- ordered Cd0.5Hg0.5Se (P3m1, #156), (11-20) facet, 8.8 Å film: MACE-MPA-0 (machine-learned potential) surface energy σ 0.16 J/m^2
- ordered In0.8Ga0.2Sb (R3m, #160), neutral gallium interstitial (Ga(i)), 30-atom cell, from the pure elements: GGA-PBEsol formation energy E_f 1.10 eV
- MnCoGe2 (P6/mmm): GGA-PBE density of states within about 0.4 eV of the Fermi energy 0.656 states/eV per atom, spin polarization near the Fermi level 11.38 %, largest local magnetic moment (spin contribution) 1.805 Bohr magnetons
- ordered Hf0.5Zr0.5O2 (I4_1/a, #88), (110) facet, 7.1 Å film: DFT-LDA valence band maximum below the vacuum level 6.08 eV
- Ti3Pd5 (P4/mmm), In substituting for Pd (next to 5 Pd and 5 Ti), 1 in 20: r2SCAN meta-GGA (remark: doubtful: it includes the strain energy of another functional's geometry) ΔE_sub 0.32 eV
- TlGaGe2Te2 (R3m), sheet, 1 layer: HSE06 hybrid DFT (remark: doubtful) valence band maximum below the vacuum level 4.79 eV
- Ga2TeSe (P3m1), sheet, 3 layers: HSE06@PBE theoretical minimum vertical band gap 1.223 eV [experiment: GaTe0.5Se0.5 (alloy, monoclinic, C2/m): band gap 1.8 eV (nanostructure, photoluminescence)]
- PtCu (C2/m), (100) surface, 6.6 Å film: DFT-LDA WF 4.84 eV
- TiTa3C3 (R3m, #160), (11-20) facet, 6.1 Å film: GGA-PBE density of states within about 0.2 eV of the Fermi energy 0.641 states/eV per atom
- silver (Ag), magnesium on a lattice site (MgAg), 1 in 27: GGA-PBEsol a-axis length 4.056 Å, ⟨d⟩ from the doped site to its 12 NNs 2.866 Å, ΔV/V (per-atom volumes) 0.370 %
- ordered W0.5Mo0.5Te2 (P2_1/m, #11): optB88-vdW heat of formation -0.15 eV per atom
- ordered In0.625Al0.375N (Cm, #8), neutral nitrogen vacancy (VN) (site 6 of 8), 32-atom cell: GGA-PBEsol theoretical widest DOS gap near the Fermi level EF 1.258 eV, theoretical HOMO-LUMO energy gap ΔEHL 0.000 eV
- HfSiC2 (R3m, #160), (11-20) facet, 6.6 Å film: GGA-PBE theoretical band-gap energy 0.80 eV
- KRb2Au3Sb2 (R-3m, #166): GGA-PBEsol theoretical band-gap energy 1.06 eV
- ordered Mg0.125Cd0.125Zn0.75O (Cm, #8): GGA-PBEsol theoretical widest DOS gap near the Fermi level EF 0.765 eV, theoretical HOMO-LUMO energy gap ΔEHL 0.765 eV
- orthorhombic indium monosulfide, (001) facet, 5.9 Å film: HSE06@PBE theoretical band-gap energy 1.38 eV [experiment: bulk InS (orthorhombic, Pnnm): band gap 2.07 eV (4.2 K)]
- ordered Sn0.5Ge0.5Se0.5Te0.5 (Pm, #6), 2D sheet, 2 layers: r2SCAN+rVV10 theoretical band-gap energy 0.82 eV
- ordered InGa0.5Al0.5O3 (Cm, #8): DFT-LDA (remark: doubtful: it includes the strain energy of another functional's geometry) heat of formation -2.24 eV per atom
- LiIn (Pm-3m, #221): GGA-PBEsol density of states within about 0.2 eV of the Fermi energy 0.293 states/eV per atom, mean Fermi velocity ⟨vF⟩ 12.29 10⁵ m/s
- ordered Ta0.5Nb0.5C (P-6m2, #187), (11-20) facet, 4.5 Å film: PET-OMAD-S (machine-learned potential) surface energy σ 2.58 J/m^2
- β-silicon carbide, (110) facet, 20.1 Å film, hydrogen-capped: GGA-PBE valence band maximum below the vacuum level 5.06 eV
- TiIrSi2 (P2_1/m, #11), (001) facet, 12.0 Å film: GGA-PBEsol density of states within about 0.2 eV of the Fermi energy 0.583 states/eV per atom
- Mg2ZnO3 (C2/m, #12), (010) facet, 13.6 Å film: GGA-PBE theoretical minimum vertical band gap 1.595 eV
- silica (SiO2) (C2, #5), nitrogen at the oxygen position (NO) (site 5 of 5), 6.25% N: GGA-PBE theoretical widest DOS gap near the Fermi level EF 4.248 eV, theoretical HOMO-LUMO energy gap ΔEHL 0.683 eV [experiment: undoped SiO2 (quartz, P3121): band gap 9.0 eV (approximate)]
- L12 PtNi3 (Pm-3m, #221), (111) facet, 4.2 Å film: GGA-PBEsol WF 5.29 eV
- hcp platinum (P6_3/mmc, #194), (11-20) facet, 4.1 Å film: PW91 (remark: doubtful: it includes the strain energy of another functional's geometry) surface energy σ 1.96 J/m^2 [experiment: Pt (Fm-3m): mean surface energy 2.28 J/m² (polycrystal)]
- WRu3O8 (R-3, #148), fluorine at the oxygen position (FO) (next to 3 Ru), 6.25% F: DFT-LDA density of states within about 0.4 eV of the Fermi energy 0.564 states/eV per atom
- ordered Ge1.5Si1.5N4 (C2, #5), bismuth at the silicon position (BiSi) (site 1 of 2), 1 in 6: PBE0 (remark: doubtful) total spin moment per cell 0.500 Bohr magnetons, largest local magnetic moment (spin contribution) 0.085 Bohr magnetons
- ordered Mg0.5Zn0.5O (P3m1, #156), (11-20) facet, 4.9 Å film: GGA-PBEsol theoretical band-gap energy 2.14 eV [experiment: Mg0.5Zn0.5O (alloy): band gap 4.5 eV (film)]
- GeBiSbTe4 (R3m, #160): r2SCAN meta-GGA theoretical widest DOS gap near the Fermi level EF 0.341 eV, theoretical HOMO-LUMO energy gap ΔEHL 0.341 eV [experiment: GeBiSbTe4 (trigonal, R-3m): band gap 0.2 eV]
- chalcopyrite BeSiAs2 (I-42d, #122), neutral silicon vacancy (VSi), 32-atom cell, from the pure elements: GGA-PBEsol (remark: doubtful: the cell, or its vacuum, may be too small for this result) formation energy E_f 2.56 eV
- TiBrCl (P4/nmm, #129), (100) facet, 9.2 Å film: GGA-PBEsol net magnetization 0.67 μ_B/atom